First-principles data

| formula | symmetry | system | theory | remark | result | measured |
|---|---|---|---|---|---|---|
| Hf9W3CrAs (hafnium tungsten chromium arsenide) | P6_3/mmc | - | GGA-PBE | - | net magnetization 0.00 Bohr magnetons per atom | - |
| ScSi2TaO8 | I-4m2 | under uniaxial strain of +2% in the [001] direction | optB86b-vdW | - | direction-averaged hole mass mh (harmonic mean) 2.381 m₀ | - |
| NbWV2O8 (niobium tungsten vanadium oxide) | Cmm2 | in the ferromagnetic phase | DFT-LDA | - | net magnetization 0.17 Bohr magnetons per atom | - |
| Ta-Al compound TaAl2 | P6_222 | - | GGA-PBEsol | - | near-Fermi-level density of states (DOS, window half-width ≈ 0.2 eV) 0.684 states/eV per atom | - |
| Sr2LaNbO6 (strontium lanthanum niobium oxide) | I4/m | - | GGA-PBEsol | doubtful | direction-averaged hole mass mh (harmonic mean) 2.286 m₀ | - |
| ordered In0.5Al0.5N | P3m1 | under uniaxial strain of -1.5% in the [0001] direction | PBE0@PBE | - | calculated lowest direct bandgap 2.500 eV | In0.5Al0.5N (alloy, wurtzite, P63mc): optical gap = 2.56 eV (film, sputtered on sapphire, degenerate n-type 10^20-10^21 cm-3, Burstein-Moss shifted) |
| polar orthorhombic ZrO2 | - | - | GGA-PBEsol | - | calculated lowest direct bandgap 3.983 eV | ZrO2 (monoclinic, P21/c): smallest direct gap = 5.3 eV (electron energy loss spectroscopy) |
| chalcopyrite GaCuSe2 | - | - | GGA-PBE | without LO-TO splitting | highest Γ-point phonon frequency 231 1/cm | highest zone-centre phonon = 257 cm⁻¹ (polarised infrared reflectivity) |
| HfN | P63/mmc | +3% biaxial strain in the (0001) plane | GGA-PBEsol | - | calculated band gap Eg 0.00 eV | unstrained HfN (Fm-3m): band gap = 0 eV (a metal, no gap) |
| Ta2InSnS4 (tantalum indium tin sulfide) | P-6m2 | uniaxially strained by +1.5% along [0001], zero transverse strain | GGA-PBEsol | - | near-Fermi-level density of states (DOS, window half-width ≈ 0.4 eV) 0.356 states/eV per atom; strain-induced change in total energy 2.097 meV atom⁻¹; uniaxial normal stress (compression negative) 2.185 GPa | - |
| ordered Cu2S0.5Se0.5 | Amm2 | - | GGA-PBE | - | volume 17.9 Å^3/atom | - |
| Ba4MoCr3O12 (barium molybdenum chromium oxide) | I4/mmm | - | r2SCAN meta-GGA | - | maximum local spin moment 2.710 Bohr magnetons | - |